Task: estimate the DFT-PBEsol result for beta-trisilicon tetranitride [P6_3/m, #176] (P63/m before relaxation).
Answer: lattice constant a 7.627 Å, lattice constant c 2.911 Å, density 3.177 g/cm³, mean distance to the nearest neighbour 1.737 Å and shortest distance from Si to another atom 1.734 Å
Experiment gives it a = 7.608, c = 2.911 Å (β (hP14)) and a density of 3.1 g/cm³ (β, ceramic, hot-pressed).

Task: estimate the DFT-HSE06 result for hawleyite (cadmium monosulfide).
Answer: calculated smallest direct gap 2.190 eV
As measured, CdS (F-43m) has a band gap of 2.4 eV (sphalerite).

Task: estimate the DFT-PBEsol result for Al2Os [I4/mmm, #139] ((110)-plane biaxial strain: +0.5%).
Answer: bulk modulus 194 GPa

Q: What does DFT-PBEsol give for cubic indium monophosphide [F-43m, #216] (pressure: 2 GPa)?
A: The volume is 24.6 Å³/atom.
Experiment gives InP (F-43m) at ambient pressure a volume of 25.03 Å³/atom (diffraction).

Q: What does GW (G0W0@PBE) give for LiZnP (lithium zinc phosphide) [F-43m, #216]?
A: The calculated band gap is 1.88 eV.
As measured, it has a band gap of 2.04 eV (optical measurement at room temperature).

Q: What does DFT-r2SCAN give for NbTaC2 [P4/nmm, #129] (2/2 superlattice)?
A: The volume is 11.2 Å³/atom.

Task: estimate the optB88-vdW result for Au2S (digold sulfide) [Pn-3m, #224].
Answer: volume 25.1 Å³/atom
In experiments on it, the volume is 21.09 Å³/atom (diffraction).

Task: estimate the PET-OMAD-S (machine-learned potential) result for L10 ZnPd [P4/mmm, #123].
Answer: shear modulus (Hill average) 58.52 GPa, Young's modulus (Hill average) 155.7 GPa, elastic constant C11 234.7 GPa, elastic constant C12 96.65 GPa, elastic constant C13 134.9 GPa and elastic constant C33 177.1 GPa

Task: estimate the DFT-PBEsol result for NaInO2 (sodium indate) [R-3m, #166] (+3.6% equibiaxial strain in (0001), other strain components zero).
Answer: mean distance to the nearest neighbour 2.311 Å, shortest distance from O to its first shell of neighbours 2.243 Å and longest distance from O to its first shell of neighbours 2.514 Å

Q: What does PBEsol+U give for MgZnSe2 [R-3m] (+3.38% shear strain between [11-20] and [0001]) (remark: doubtful)?
A: The hole mass (harmonic mean over directions) is 0.512 m_e.

Q: What does WC give for hexagonal lanthanum sesquioxide (remark: doubtful)?
A: The mean electron effective mass is 1.31 m_e.

Q: What does DFT-PBEsol give for antifluorite sodium monosulfide [Fm-3m, #225]?
A: The volume is 22.9 Å³/atom.
As measured, Na2S (Fm-3m) has a volume of 23.39 Å³/atom (diffraction).

Q: What does PET-OMat-S (machine-learned potential) give for LaScO3 (lanthanum scandium oxide) [P-6m2, #187]?
A: The shear modulus (Hill average) is 34.01 GPa, the Young's modulus (Hill average) is 92.33 GPa, the elastic constant C11 is 150.9 GPa, the elastic constant C12 is 96.53 GPa, the elastic constant C13 is 44.07 GPa and the elastic constant C33 is 317.1 GPa.

Q: What does DFT-r2SCAN give for blue gold (In2Au) ((111)-plane biaxial strain: +1%)?
A: The volume is 23.9 Å³/atom.
In experiments on unstrained In2Au (Fm-3m), the volume is 22.91 Å³/atom (diffraction).

Q: What does PET-MAD-S 1.6 (machine-learned potential) give for Bi2Mg2Ca [P-3m1, #164]?
A: The volume is 30.4 Å³/atom.
Experiment gives it a volume of 29.76 Å³/atom (diffraction).

Task: estimate the DFT-PBEsol result for RhRu [P4/mmm, #123].
Answer: transverse speed of sound in a polycrystal 3.991 km/s and elastic Debye temperature 554.6 K

Task: estimate the DFT-PBEsol result for ZnSiN2 (zinc silicon nitride) [R-3m, #166] ((0001)-plane biaxial strain: +0.8%).
Answer: mean electron effective mass 0.43 m_e

Q: What does r²SCAN+rVV10 give for Rb2Sb2Al2O7 [P-3m1, #164] (using the K2Sb2Al2O7 cell parameters)?
A: The mean electron effective mass is 0.65 m_e.

Task: estimate the PET-OMat-S (machine-learned potential) result for AuHf2 [I4/mmm, #139].
Answer: volume 20.6 Å³/atom
Experimentally, it has a volume of 20.19 Å³/atom (diffraction).

Task: estimate the DFT-PBE result for BeZnS2 [P-4m2] (-3.6% uniaxial strain along [001], other dimensions held).
Answer: hole mass (harmonic mean over directions) 0.444 m_e, energy relative to the unstrained cell 9.390 meV/atom and uniaxial stress, positive in tension -4.724 GPa

Task: estimate the DFT-PBE result for CsCl-type RuHf.
Answer: volume 17.1 Å³/atom
As measured, RuHf (Pm-3m) has a volume of 16.77 Å³/atom (diffraction).

Task: estimate the DFT-PBEsol result for hcp hafnium metal [P6_3/mmc, #194] ((0001)-plane biaxial strain: +2%).
Answer: density of states within about 0.2 eV of the Fermi level 0.768 states/eV per atom, mean Fermi velocity 4.093 10⁵ m/s, Drude plasma energy (mean over directions) 4.318 eV, Drude plasma energy (in the basal plane) 4.339 eV, Drude plasma energy (along c) 4.275 eV and resistivity times mean free path, ρλ (mean over directions) 13.33 10⁻¹⁶ Ω m²

Q: What does DFT-PBEsol give for MgPt [P2_13, #198] (remark: doubtful: the cell is unstable against strain in DFT)?
A: The elastic constant C11 is 183.2 GPa, the elastic constant C12 is 99.09 GPa and the elastic constant C44 is -37.00 GPa.

Task: estimate the LDA (VWN) result for rock-salt LaP [Fm-3m].
Answer: density of states within about 0.2 eV of the Fermi level 0.098 states/eV per atom